First-principles data

DFT (PBEsol) run on RbO3Cl (space group R3m) finished: lowest zone-center optical phonon frequency (negative if imaginary) = 74.18 cm⁻¹
HSE06 hybrid DFT run on trigonal HgZn2S2Te (space group P3m1) finished: computed E_gap = 0.79 eV
DFT (PBEsol) run on tetragonal ordered AlAs0.5Sb0.5 (space group P-4m2), +1.5% (001) biaxial strain finished: speed of sound (longitudinal, polycrystalline) = 5.077 km/s, shear sound speed (polycrystalline) = 2.897 km/s, Debye temperature from elastic wave velocities = 322.4 K
r2SCAN meta-GGA run on sphalerite-type CdTe finished: computed E_gap = 1.15 eV; vs observed: band gap 1.5 eV (bulk)
GW (G₀W₀@PBE) run on B1 RbCl finished: computed smallest direct gap = 7.764 eV; vs observed: band gap 8.3 eV
SevenNet-0 (machine-learned potential) run on cubic Li2S, +2.4% (111) biaxial strain finished: strain-induced change in total energy = 4.302 meV per atom, mean in-plane normal stress in the tension-positive convention = 1.767 GPa
PET-OMAD-S (machine-learned potential) run on half-Heusler MgCuSb (space group F-43m) finished: K0 = 68 GPa
DFT (PBEsol) run on akimotoite (MgSiO3) (space group R-3) finished: K0 = 202 GPa; vs observed: bulk modulus 212 GPa (ilmenite, Brillouin scattering)
LAK run on orthorhombic CSi3 (space group Fmm2) finished: density of states within about 0.2 eV of the Fermi energy = 0.226 states/eV per atom, ⟨vF⟩ = 5.804 10⁵ m/s
r2SCAN meta-GGA run on stannite Cu2CdSiTe4 (space group I-42m) finished: D_calc = 5.764 g/cc, mean nearest-neighbour distance = 2.596 Å, a = 6.149 Å, lattice constant c = 11.86 Å, ⟨dNN⟩ (Si site, 4-fold coordination) = 2.555 Å; vs observed: density 5.86 g/cm³ (stannite, 300 K, X-ray), a = 6.12, c = 11.79 Å (tetragonal)
DFT (PBEsol) run on tetragonal GaAl2P2Sb (space group I-4m2), same cell size and shape as GaAl2P2As finished: hole eff. mass (directional harmonic avg.) = 0.245 m₀
DFT-LDA run on tetragonal Pb2MoWO8 (space group I-4) finished: volume per atom = 14.0 Å³ per atom